## Sr3MnTiO7 [Cmcm]
r²SCAN+U results
density: 5.30 g/cm³
energy above competing phases: -7 meV/atom

## PdCu24Al7 [Imm2]
r2SCAN meta-GGA results
net moment: 0.00 μB/atom

## NaBa4Al2B8O18Cl3 [P42nm], (001)-oriented surface
r2SCAN meta-GGA results
surface energy: 1.07 J/m2

## Cd3ZnS4 [P-43m]
r²SCAN+rVV10 results
volume: 23.4 Å³/atom

## Ti32Ge8Si24B [Cm], NSP calculation
r2SCAN meta-GGA results
energy of formation: -0.72 eV/atom

## NaBeSb [P63/mmc]
r²SCANh results
volume: 23.1 Å³/atom
experiment: volume = 23.10 Å³/atom (diffraction)

## V4SiC2 [Cmcm], compare: mixture
LDA against the same mixture relaxed again results
energy in LDA above the mixture of its competing phases: 53 meV per atom

## KTiTaO5 [Pnma]
r2SCAN meta-GGA results
energy of formation: -3.06 eV/atom

## MgIn2SnAs4 [I-42m], (110)-oriented surface
r²SCAN+rVV10 results
surface energy: 0.74 J/m2

## V2O3(SO4)2 [C2/c]
HSE06 hybrid DFT results
calculated least direct gap: 3.53 eV

## CaAl2Se2S2 [Cccm]
r2SCAN meta-GGA results
density: 3.16 g/cm³
energy above competing phases: 15 meV/atom
cohesive energy: 4.40 eV/atom

## AgCd2InSe4 [I-42m], (101) surface
the study of adsorption in HSE06 (starting from r²SCAN+rVV10's structures) results
remark: at this coverage
adsorption energy of H by HSE06: 1.06 eV

## Pb2HfF8 [C2/m]
HSE06 hybrid DFT results
calculated band gap: 6.24 eV

## PbS [Cmcm]
HSE06+D3 results
volume: 24.6 Å³/atom
experiment: PbS (Fm-3m): volume = 25.98 Å³/atom (200 K, diffraction)

## Ru3Ir [P63/mmc], (0001)-oriented surface
r2SCAN meta-GGA results
work function: 5.18 eV

## TcAl2 [Cmcm]
r2SCAN meta-GGA results
density: 5.88 g/cm³
cohesive energy: 5.00 eV/atom
states at Fermi level: 0.115 per eV per atom